DFT results

Ba2BiNbO6 in C2/m by HSE => computed band gap 3.13 eV; vs lab value: Ba2BiNbO6 (double perovskite, R-3): band gap 2.8 eV (film, 300 K, UV-vis-NIR absorption)
GdCuOSe in P4/nmm by PBEsol+SOC => computed band gap 0.93 eV